Simulation summary

When LiTiPO5 (Pnma) is measured, the volume is 10.67 Å³/atom (diffraction). According to DFT-LDA, LiTiPO5 (Pnma) has a volume per atom of 10.3 Å³ per atom.